Calculated properties

Compound & Space group & System & Theory & Computed Eg^dir [eV] & observed \\
\hline
CdO & P3m1 & - & hybrid DFT (HSE06) & 1.050 & CdO (Fm-3m): smallest direct gap = 2.29 eV (polycrystal, Burstein-shifted, degenerate n-type, 0.9-1.6e20 electrons per cm3, photocurrent quantum-yield spectra) \\
InGaZnO4 (IGZO) & R3m & uniaxial strain ε = +2% along [0001] & DFT (r2SCAN) & 1.686 & unstrained InGaZnO4 (R-3m): band gap = 3.27 eV (powder, optical gap) \\
gamma-indium monoselenide & R3m & under 6 GPa & HSE06+D3(BJ) & 1.438 & InSe (rhombohedral, R3m) at ambient pressure: smallest direct gap = 1.35 eV \\
InGaAl2N4 & I-42m & - & mBEEF & 2.418 & - \\
InVO4 & Cmcm & +1.5% shear strain between [010] and [001] & SCAN+rVV10 & 3.506 & - \\
LaLiSTe & R-3m & - & HSE12s & 3.253 & - \\
MgTiN2 & R-3m & under 1.5 GPa & hybrid DFT (HSE06) & 2.598 & - \\
Na2PdC2 & P-3m1 & -3.6% uniaxial strain along [0001], other dimensions held & DFT (PBEsol) & 0.576 & unstrained Na2PdC2 (P-3m1): smallest direct gap = 2.09 eV (powder, diffuse reflectance) \\
Cu2CdSnSe4 (copper cadmium tin selenide) & I-42m & using the Cu2ZnSnSe4 cell parameters & hybrid DFT (HSE06) & 0.768 & unstrained Cu2CdSnSe4 (I-42m): band gap = 0.9 eV \\
BaSrMgAs2 & Cmc21 & under 0.5 GPa & HISS+SOC & 1.917 & - \\
HfO2 & P42/nmc & -3% biaxial strain in the (110) plane & B1WC & 5.925 & unstrained HfO2 (phase not stated): smallest direct gap = 5.9 eV \\
In3Al4P7 & R3m & on the lattice of In3Al4As7 & hybrid DFT (HSE06) & 1.848 & - \\